Computed values

| Compound | Symmetry | Case | Method | Result | experimental value |
|---|---|---|---|---|---|
| AsCaLi2P | I4mm, No. 107 | - | RPA@r²SCAN | enthalpy of formation -0.90 eV/atom | - |
| ThSeF2 | Pmmn | - | PBEsol | transverse sound velocity v_t of the polycrystalline aggregate 2.289 km/s; Debye temperature derived from elastic moduli 297.6 K | - |
| brannerite-type zinc metavanadate | - | -1% uniaxial deformation along [001] | PBEsol | calculated lowest direct band-gap energy E_dir 2.182 eV | unstrained ZnV2O6 (C2/m): smallest direct gap = 2.6 eV (powder, diffuse reflectance) |
| Al6CoLa | P4/mmm, No. 123 | constrained to the LaCoGa6 lattice | PBEsol+DMFT | long-time d-shell moment in the paramagnet (maximum over sites) 0.160 μ_B; largest instantaneous d-shell moment m_inst 1.308 μ_B; m*/m_band 1.148 | - |